First-principles data

We ran DFT-r2SCAN on SrRh₆SiAs₃ (P-6m2) and found that its average DOS within approximately ±0.4 eV of the Fermi level is 0.430 states/eV per atom.

We ran DFT-r2SCAN on the neutral point defect V_{Co} (site 2 of 2) in TaCo₆Al (P-6m2) (24-atom simulation cell) and found that its mean outward relaxation of the nearest neighbours around the defect is -0.042 angstrom and its maximum host-atom displacement is 0.314 angstrom.

We ran DFT-PBEsol on Sc₄Ru₃Si (P4/mmm) and found that its average DOS within approximately ±0.4 eV of the Fermi level is 0.540 states/eV per atom.

We ran DFT-r2SCAN on a neutral Pt vacancy (4-fold site) in Ca2Pt3AlGe4 (P-4m2) (30-atom cell) and found that its average DOS within approximately ±0.4 eV of the Fermi level is 0.376 states/eV per atom.

We ran DFT-r2SCAN on ZrMn₆AlSn₅ (P-6m2) and found that its average DOS within approximately ±0.4 eV of the Fermi level is 0.646 states/eV per atom, its near-EF spin polarization is -41.10 % and its maximum local spin moment is 3.688 μ_B.

We ran DFT-HSE06 on the (010) facet of Ca₃YZr₂N₆ (C2/m) (thickness t = 15.1 Å) and found that its average DOS within approximately ±0.2 eV of the Fermi level is 0.263 states/eV per atom.

We ran HSE12s on the (001) facet of K₂Ag₂GeS₄ (Fddd) (thickness t = 5.2 Å) and found that its electron affinity is 2.19 eV.

We ran DFT-r2SCAN on the neutral point defect Hᵢ in Y₂Fe₃Al (P6₃/mmc) (36-atom cell, chemical potentials of the pure elements) (remark: doubtful) and found that its formation enthalpy is -0.62 eV.

When the (001) facet of Rb₃Mn₂Br₇ (I4/mmm) (thickness t = 13.6 Å) is calculated with DFT-HSE06 (remark: not the ground state), the ionisation energy is 5.51 eV.

We ran LDA+U on the (11-20) facet of LiNbO3-type MgTiO₃ (thickness t = 7.6 Å) and found that its electron affinity is 3.79 eV.

When the (010) facet of Sc₅GeS₅ (C2/m) (thickness t = 7.8 Å) is calculated with DFT (LDA), the average DOS within approximately ±0.2 eV of the Fermi level is 0.321 states/eV per atom.

When a neutral Au-on-Mg antisite in MgAu2O4 (C2/c) (28-atom cell, from the pure elements) is calculated with DFT-HSE06, the formation enthalpy is 6.62 eV.

In experiments on bulk InSe (P63/mmc), the band gap is 1.34 eV (single crystal, 17 K, optical absorption edge). We ran rev-vdW-DF2 on a sheet of beta-InSe (P63/mmc) (2 layers) and found that its theoretical direct band gap is 1.019 eV.

We ran PET-OMat-S (machine-learned potential) on the (110) facet of MgCu₂SiS₂Se₂ (Fmm2) (thickness t = 8.3 Å) and found that its specific surface energy is 0.63 J/m².

We ran DFT-PBEsol on the (010) facet of Ta₁₁W (Cmmm) (thickness t = 6.9 Å) and found that its average DOS within approximately ±0.2 eV of the Fermi level is 1.255 states/eV per atom.

When a neutral As-on-In antisite (next to 2 As and 2 P) in In5Ga3P3As5 (Pmm2) (32-atom cell) is calculated with DFT-r2SCAN, the mean outward relaxation of the nearest neighbours around the defect is -0.022 angstrom and the maximum host-atom displacement is 0.206 angstrom.

When a (110) thin film of Ta₄WRu (≈9 Å thick, Ru → Fe substitution at the outermost Ru sites) is calculated with HSE12s, the theoretical bandgap is 0.00 eV.

When the point defect Sn_{Pb} (site 3 of 4) in Pb₄SeTe₃ (Pm) (on 1 of 16 sublattice sites) is calculated with DFT-PBEsol, the energy of substitution is 0.22 eV.

We ran DFT-r2SCAN on Sc₄PtCu₂Ga (R-3m) and found that its E_f is -0.69 eV per atom.

We ran DFT-PBEsol on Ru₄CoAl₅ (P4/mmm) and found that its minimum optical phonon frequency ω_min at the Γ point (imaginary modes negative) is 87.19 cm-1.

We ran DFT-PBEsol on the (110) facet of IrNiCu₂ (P4mm) (thickness t = 7.4 Å) and found that its average DOS within approximately ±0.2 eV of the Fermi level is 1.081 states/eV per atom.

When the (11-20) facet of TaMo₆ (R-3) (thickness t = 5.9 Å) is calculated with WC, the workfunction is 4.02 eV.

We ran rev-vdW-DF2 on the (10-10) facet of ScS (P6₃/mmc) (thickness t = 9.2 Å) and found that its workfunction is 3.86 eV.

We ran DFT (LDA) on the (100) surface of In2GaTe3 (C2/m) (12.8 Å film) (remark: doubtful: it includes the strain energy of another functional's geometry) and found that its specific surface energy is 0.46 J/m².

When the (001) surface of LaTaO4 (I41/a) (8.6 Å film) is calculated with N12-SX, the theoretical bandgap is 5.98 eV.

When Rb₂Mg₃GeP₄ (C222) is calculated with DFT-HSE06, the theoretical largest energy gap near the Fermi level is 1.654 eV and the theoretical highest occupied to lowest unoccupied eigenvalue gap is 1.654 eV.

We ran PET-MAD-S 1.6 (machine-learned potential) on As substituting for Se in Zn4S3Se (P63mc) (1 in 6) and found that its energy of substitution is 2.03 eV.

When LaIrAuAl₅ (Imm2) is calculated with PET-OMAD-S (machine-learned potential), the B0 is 97 GPa.

We ran DFT-HSE06 on the (10-10) facet of NbPdSi (P-62m) (thickness t = 3.7 Å) and found that its average DOS within approximately ±0.2 eV of the Fermi level is 0.421 states/eV per atom.

When the (10-10) surface of UPtIn (P-62m) (6.3 Å film) is calculated with DFT (LDA) (remark: doubtful: it includes the strain energy of another functional's geometry), the specific surface energy is 1.76 J/m².

We ran DFT-PBEsol on the (11-20) facet of Cr₂SbTe₆ (P-31m) (thickness t = 10.5 Å) (remark: not the ground state) and found that its mean nearest-neighbor separation is 2.628 angstrom, its extent of the slab's atomic coordinates along the surface normal is 9.447 angstrom and its shortest interatomic distance is 2.530 angstrom.

When the (001) facet of BaCdO₂ (Pnma) (thickness t = 17.9 Å) is calculated with HSE03, the electron affinity is 3.61 eV.